Simulation summary

Q: What does PET-OMat-S (machine-learned potential) give for LiLaV2O7 (I-4m2)?
A: The atomic volume is 12.2 A^3/atom.

Q: What does GGA-PBEsol give for NbSi₂CGe₂ (Imm2)?
A: The atomic volume is 17.5 A^3/atom.

Task: estimate the r²SCAN result for Ge5SiN8 (I-4).
Answer: atomic volume 11.0 A^3/atom

Task: estimate the GGA-PBEsol result for Ta₃CN₂ (P-6m2).
Answer: atomic volume 10.9 A^3/atom

Q: What does GGA-PBE give for PdNiAg2 (Pmmm) (+1.6% biaxial strain in the (010) plane)?
A: The atomic volume is 15.5 A^3/atom.

Task: estimate the PET-OMat-S+D3(BJ) (machine-learned potential) result for Hf₂SSe₃ (P-3m1) (P-3m1 site ordering, fraction of unlike pairs = 25%).
Answer: atomic volume 23.6 A^3/atom

Q: What does DFT-LDA give for CdSe (Fm-3m)?
A: The atomic volume is 21.9 A^3/atom.
Experimentally, CdSe (P63mc) has a volume of 28.05 Å³/atom (diffraction).

Q: What does PET-OMat-S+D3(BJ) (machine-learned potential) give for NbTa₂AsO₁₀ (Amm2) (under biaxial strain of -1.5% in the (001) plane)?
A: The atomic volume is 15.9 A^3/atom.

Q: What does GGA-PBEsol give for Zn₄MgO₅ (P3m1) (uniaxial strain ∥ [1-100]: +1%)?
A: The atomic volume is 11.9 A^3/atom.

Task: estimate the GGA-PBE result for CdIn2GeO6 (P-6m2).
Answer: atomic volume 13.7 A^3/atom

Q: What does PBEsol+D3(BJ) give for ilmenite-type SnZnO₃ (R-3)?
A: The atomic volume is 11.3 A^3/atom.

Q: What does r²SCAN give for Al₂ScInO₆ (P2₁/c)?
A: The atomic volume is 10.9 A^3/atom.

Task: estimate the GGA-PBEsol result for ZnGeN₂ (Ima2) (at 15 GPa).
Answer: atomic volume 10.9 A^3/atom
Experiment gives ZnGeN2 (Pna21) at ambient pressure a volume of 11.40 Å³/atom (diffraction).

Q: What does PBE+D3(BJ) give for NiO₂ (I4/m)?
A: The atomic volume is 10.7 A^3/atom.

Task: estimate the PET-MAD-S 1.6 (machine-learned potential) result for Al₂Ga₂GeO₈ (C2/m) (uniaxial strain ∥ [010]: +1%).
Answer: atomic volume 10.3 A^3/atom

Task: estimate the GGA-PBE result for La2Au2SnAs (P-6m2) (-2% biaxial strain in the (0001) plane).
Answer: atomic volume 25.4 A^3/atom

Task: estimate the GGA-PBEsol result for face-centered cubic Ti.
Answer: atomic volume 16.6 A^3/atom
In experiments on Ti (P63/mmc), the volume is 17.66 Å³/atom (diffraction).

Q: What does MACE-MPA-0 (machine-learned potential) give for TiRuIr2O8 (Pmmm) (+2% biaxial strain in the (001) plane)?
A: The atomic volume is 11.3 A^3/atom.

Task: estimate the GGA-PBEsol result for antiperovskite Ca3PbO (Pm-3m).
Answer: atomic volume 22.2 A^3/atom
When it is measured, the volume is 22.77 Å³/atom (diffraction).

Task: estimate the r²SCAN result for MoWSr₂O₆ (Fm-3m).
Answer: atomic volume 12.8 A^3/atom

Task: estimate the DFT-LDA result for LiAuTaCl6 (R3).
Answer: atomic volume 20.8 A^3/atom

Q: What does MACE-MPA-0 (machine-learned potential) give for Sn₂BiKO₆ (C2/m)?
A: The atomic volume is 18.6 A^3/atom.

Q: What does DFT-LDA give for NiPt₂Fe (P4/mmm)?
A: The atomic volume is 12.8 A^3/atom.

Task: estimate the GGA-PBEsol result for Sn₅GeSi₄ (R3m) (under biaxial strain of +1% in the (11-20) plane).
Answer: atomic volume 27.4 A^3/atom

Task: estimate the GFN1-xTB (tight binding) result for TaW₃S₄Se₄ (P3m1).
Answer: atomic volume 17.7 A^3/atom

Task: estimate the SCAN result for Al₂AsSb (P-4m2).
Answer: atomic volume 25.9 A^3/atom

Task: estimate the DFT-LDA result for Cd₄Pb₂Se₃Te₃ (P3m1).
Answer: atomic volume 32.9 A^3/atom

Task: estimate the PET-OMat-S (machine-learned potential) result for SnGeSc₂Sb₂S₈ (C222) (under biaxial strain of +4.5% in the (001) plane).
Answer: atomic volume 24.4 A^3/atom

Q: What does GGA-PBEsol give for breithauptite (NiSb) (P6₃/mmc) (under biaxial strain of +1% in the (0001) plane)?
A: The atomic volume is 17.0 A^3/atom.
Measurements on unstrained NiSb (P63/mmc) find a volume of 17.22 Å³/atom (diffraction).

Q: What does GFN1-xTB (tight binding) give for Ge2Si3 (C2/m) (-1.2% biaxial strain in the (001) plane)?
A: The atomic volume is 22.6 A^3/atom.

Task: estimate the GGA-PBEsol result for NiCd₂MgO₄ (P3m1).
Answer: atomic volume 13.6 A^3/atom

Task: estimate the GGA-PBE result for Ga₂PAs (P3m1).
Answer: atomic volume 22.2 A^3/atom